Computed values

Calculations on tetragonal CuMnAs with r2SCAN+rVV10 yield a magnetic moment per atom of 0.00 μB/atom.
Calculations on Cr2BiBr2I (Pmm2, no. 25) with HSE06 (remark: doubtful: the k-mesh, or the interpolation on it, may be too coarse) yield a magnetic moment per atom of 1.07 μB/atom.
Calculations on CoPdZn3 (P4/mmm) with PBE yield a magnetic moment per atom of 0.00 μB/atom.
In the lab, Fe4N (γ', Pm-3m) shows a saturation moment per atom of 1.8 μB (0 K). With PBE, we obtain for Fe4N (P-43m) a magnetic moment per atom of 1.74 μB/atom.
Calculations on Co2WMoO8 (P2, no. 3) (uniaxial [100] strain of -3.6%) with PBEsol+U yield a magnetic moment per atom of 0.50 μB/atom.
Calculations on Cd3MnSe4 (Pmm2) with PBEsol yield a magnetic moment per atom of 0.00 μB/atom.
With r2SCAN, we obtain for NiP2F12 (I-42d, no. 122) a magnetic moment per atom of 0.13 μB/atom.
Calculations on a 2D form of VBr3 (strained +1% along both in-plane axes) with PBE yield a magnetic moment per atom of 0.50 μB/atom.
Calculations on MnVAs2Br2 (Pm, no. 6) (+3% shear deformation between [010] and [001]) with PBEsol yield a magnetic moment per atom of 0.66 μB/atom.
Calculations on a 2D form of FeBrCl (with the lattice vectors of CuBrCl) with HSE06 yield a magnetic moment per atom of 1.33 μB/atom.
With LDA, we obtain for TiZr2VN4 (P4mm) a magnetic moment per atom of 0.08 μB/atom.
Calculations on CrMoN2 (P4/mmm) with HSE06 (remark: doubtful) yield a magnetic moment per atom of 0.23 μB/atom.
Calculations on Sc3FeC4 (Immm, no. 71) with PBE yield a magnetic moment per atom of 0.07 μB/atom.
With B3LYP, we obtain for CoZnO3 (R-3, no. 148) a magnetic moment per atom of 0.20 μB/atom.
Calculations on CoNiCu (Imm2, no. 44) (+3% (100) biaxial strain, out-of-plane dimension fixed) with PBEsol yield a magnetic moment per atom of 0.76 μB/atom.
As measured, unstrained Fe0.25Co0.25Ni0.25Pd0.25 (alloy, Fm-3m) has a saturation moment per atom of 1.458 μB (50 K, isothermal magnetization curve). Calculations on FeCoPdNi (Pmmm, no. 47) (uniaxial [010] strain of -1.5%) with PBE yield a magnetic moment per atom of 1.40 μB/atom.